First-principles data

LDA predicts that ordered Sn0.3Ge0.7 in I-4m2 (remark: doubtful: it includes the strain energy of another functional's geometry) has a formation enthalpy of 0.1 eV/atom.
TM predicts that La2SbSe in P4/mmm has a mean density of states in a window of roughly ±0.4 eV centred on EF of 0.444 states/eV per atom.
HSE06 gives CoPd3 in R-3m (external pressure of 5 GPa) a calculated VBM–CBM gap of 0.0 eV.
Measurements on Cs2TeCl6 (Fm-3m) find an optical gap of 2.51 eV (powder, optical absorption edge). r²SCAN predicts that vacancy-ordered double perovskite Cs2TeCl6 has a calculated VBM–CBM gap of 2.9 eV.
optB88-vdW predicts that ZrV2SiC4 in P3m1 (remark: doubtful: it includes the strain energy of another functional's geometry) has a formation enthalpy of -0.1 eV/atom.
HSE06 gives CaSc2FeS6 in R-3 a magnetic moment per atom of 0.2 μ_B/atom.
HISS gives Hf4IrZn3 in Pmmm a Debye temperature from elastic wave velocities of 276.4 K.
BEEF-vdW gives Rb2PbSb2 in Ibam a calculated minimum direct band gap of 0.214 eV.
r2SCAN+D3(BJ) gives HfS5 in Cmcm (remark: doubtful) a spectral reflectance at 589 nm of 31.68 % and a k at 589 nm of 1.430.
LDA gives δ′-Ti2N (-1.2% [001] uniaxial strain) a mean density of states in a window of roughly ±0.2 eV centred on EF of 0.454 states/eV per atom.
PBEsol predicts that Hg3SeTe2 in I-4m2 (+3.6% shear, axes [100] and [001]) has a ΔE vs. the undeformed cell of 2.614 meV per atom and a τ of 0.724 GPa.
MS-B86bl predicts that Tl2NbBr6 in C2/m has a mean density of states in a window of roughly ±0.2 eV centred on EF of 1.098 states/eV per atom.
GW (G0W0@r2SCAN) gives LaScAl2O6 in P-3m1 (+1% [11-20] uniaxial strain) a strong-absorption onset (α = 10 μm⁻¹) of 5.901 eV, a spectral reflectance at 589 nm of 9.628 %, a refractive index at a wavelength of 589 nm of 1.900, a k at 589 nm of 0.000, a refractive index at a wavelength of 193 nm of 2.497 and a k at 193 nm of 0.205.
LDA predicts that LiScPdNi in F-43m has a mean density of states in a window of roughly ±0.2 eV centred on EF of 0.512 states/eV per atom and a ⟨vF⟩ of 4.707 10⁵ m/s.
r²SCAN gives NbPd3Ge2 in P6_3/mmc a volume of 16 Å³ per atom.
HSE06+BSE gives YbI2 in Pnnm (+1.8% shear, axes [001] and [100]) a spectral reflectance at 589 nm of 14.23 % and a refractive index at a wavelength of 589 nm of 2.212.
HSE06 predicts that AlGaS2Te in Pmm2 (+1.5% shear, axes [100] and [001]) has an average nearest-neighbor distance of 2.343 Å, a minimum distance from Al to its nearest neighbors of 2.269 Å and a longest Al bond length in the first coordination shell of 2.563 Å.
PBEsol predicts that Cs3Cl2Br in P-6m2 (-0.8% [0001] uniaxial strain) has a ⟨ε⊥⟩ of 0.272 %.
TM gives Mg2Pd5Ag3Au2 in Cm (at 2.5 GPa) a calculated VBM–CBM gap of 0.0 eV.
TASK predicts that Cs3SO4H in P-43m has an electron effective mass m* of 0.61 mₑ.
HISS predicts that Cu4LiAl in C2/m (+1% uniaxial strain along [001]) (remark: doubtful: it relaxed to a cell whose proportions differ from the given one's by over 8%) has a calculated VBM–CBM gap of 0.0 eV.
PBEsol gives Sc2CuC2 in C2/m (-3% [001] uniaxial strain) a mean density of states in a window of roughly ±0.2 eV centred on EF of 0.416 states/eV per atom, a ΔE vs. the undeformed cell of 3.033 meV per atom and a σ (uniaxial, tension positive) of -2.407 GPa.
Experimentally, Ca2CrSbO6 (P21/c) has an ordered moment of 2.6 μB (for Cr, low-temperature neutron powder diffraction). WC predicts that Ca2CrSbO6 in C2/m (spins 120° spiral) has a largest single-site spin moment (m_max) of 2.567 μ_B and a ΔE relative to the FM-initialised state of 12.25 meV per Cr atom.
When RbAuF4 (I4/mcm) at ambient pressure is measured, the volume is 18.86 Å³/atom (diffraction). MACE-MPA-0 (machine-learned potential) predicts that RbAuF4 in P4/mmm (at 5 GPa) has a volume of 18 Å³ per atom.